We ran mBJ on TiSi4C5 (R3m) and found that its conduction-band effective mass is 0.84 m₀.

We ran PBEsol on InPtAgGa (F-43m) and found that its unit-cell edge length a is 6.514 angstrom, its volumetric mass density is 11.71 g/cm3 and its average distance from each atom to its closest neighbor is 2.821 angstrom.

When hexagonal gallium(II) sulfide (#186) is calculated with r2SCAN+D3(BJ)-ATM, the volume per atom is 21.7 Å3/atom. As measured, GaS (P63/mmc) has a volume of 21.57 Å³/atom (diffraction).

When ScGaO3 (R32) is calculated with HSEsol, the calculated Eg is 5.26 eV.

When monoclinic GaScSi2O7 (#5) is calculated with SevenNet-l3i5 (machine-learned potential), the modulus of rigidity (Hill average) is 67.93 GPa, the Young's modulus E in the Hill approximation is 178.1 GPa, the Voigt-Reuss-Hill Poisson ratio ν_VRH is 0.311, the polycrystalline longitudinal elastic wave velocity vl is 8.049 km s⁻¹, the transverse wave speed cT in a polycrystalline solid is 4.216 km s⁻¹ and the θD from the mean sound velocity is 628.0 K.

When Mn3OF5 (C2/m) is calculated with PBE+U, the formation enthalpy is -2.76 eV atom⁻¹.

When BaFe2HfO6 (R3) is calculated with MACE-MPA-0 (machine-learned potential), the elastic constant C44 is 33.84 GPa, the Voigt-Reuss-Hill Poisson ratio ν_VRH is 0.336, the polycrystalline longitudinal elastic wave velocity vl is 5.395 km s⁻¹, the transverse wave speed cT in a polycrystalline solid is 2.684 km s⁻¹ and the θD from the mean sound velocity is 382.8 K.

We ran PBE on In4GaSb5 (Imm2) (+2.4% uniaxial strain along [001], other dimensions held) and found that its E_strain is 3.479 meV atom⁻¹ and its uniaxial stress (tension positive) is 1.332 GPa.

When trigonal GaIn3Se3S (#156) ([1-100], [0001] shear strain component = +6.75%) is calculated with PBE+D3(BJ), the E_strain is 3.037 meV atom⁻¹ and the shearing stress (τ) is 0.296 GPa.

When orthorhombic NbFeLiO4 (#74) ([100] axis strained uniaxially by +2.4%) is calculated with PET-OMat-S (machine-learned potential), the volume per atom is 12.2 Å3/atom.

We ran PBEsol on tetragonal Ti2CN (#123) ([100] axis strained uniaxially by +0.8%) and found that its volume per atom is 9.6 Å3/atom.

When hexagonal NbTaN2 (#187) ([1-100], [0001] shear strain component = +3.6%) is calculated with vdW-DF-cx, the density of electronic states g(E) within roughly 0.2 eV on either side of the Fermi level is 0.197 states/eV per atom, the mean carrier speed at the Fermi energy is 4.380 10⁵ m/s, the E_strain is 9.274 meV atom⁻¹ and the shearing stress (τ) is 7.840 GPa.

When Zn2Sn2P3As (C2) (+2% biaxial strain in the (010) plane, other dimensions held) is calculated with PBEsol, the conduction-band effective mass is 0.03 m₀.

When Zn8S5Se3 (P3m1) is calculated with HSE03, the calculated minimum direct energy gap is 2.446 eV.

When hexagonal VHfN2 (#187) is calculated with r2SCAN, the density of electronic states g(E) within roughly 0.2 eV on either side of the Fermi level is 0.665 states/eV per atom and the mean carrier speed at the Fermi energy is 3.601 10⁵ m/s.

We ran PBEsol on 2H-silicon carbide (#186) and found that its calculated minimum direct energy gap is 3.828 eV. Experiment gives SiC (cubic, F-43m) a smallest direct gap of 6.0 eV (300 K).

We ran PBEsol on orthorhombic Ta3NbSi4 (#25) (at the lattice parameters of ZrTa3Si4) and found that its density of electronic states g(E) within roughly 0.2 eV on either side of the Fermi level is 0.413 states/eV per atom.

When tetragonal VHfO4 (#113) (under biaxial strain of +2% in the (001) plane) is calculated with PBE, the magnetic moment is 0.17 μB per atom.

We ran PBE on monoclinic SnGe3SeTe3 (#8) (ε_biax = +2% in the (001) plane, all other strains zero) and found that its harmonic average of the effective mass of holes over crystal directions is 0.302 m₀, its E_strain is 6.150 meV atom⁻¹ and its average in-plane stress (tensile positive) is 1.736 GPa.

When 2H-tungsten ditelluride is calculated with r2SCAN+rVV10, the volume per atom is 25.8 Å3/atom.

When La5AlO9 (R3) is calculated with SevenNet-l3i5+D3(BJ) (machine-learned potential), the lowest optical phonon frequency at Γ (imaginary shown as negative) is 41.68 cm⁻¹.

We ran GFN1-xTB (tight binding) on cubic Ga4As3N (#215) and found that its modulus of rigidity (Hill average) is 32.41 GPa, its Young's modulus E in the Hill approximation is 83.16 GPa, its elastic constant C11 is 96.66 GPa, its elastic constant C12 is 47.54 GPa, its elastic constant C44 is 39.01 GPa and its Voigt-Reuss-Hill Poisson ratio ν_VRH is 0.283.

When cubic PbNaI3 (#221) is calculated with PBE, the conduction-band effective mass is 0.17 m₀.

We ran r2SCAN on anti-NiAs-type niobium nitride and found that its density of electronic states g(E) within roughly 0.2 eV on either side of the Fermi level is 0.301 states/eV per atom and its mean carrier speed at the Fermi energy is 4.226 10⁵ m/s.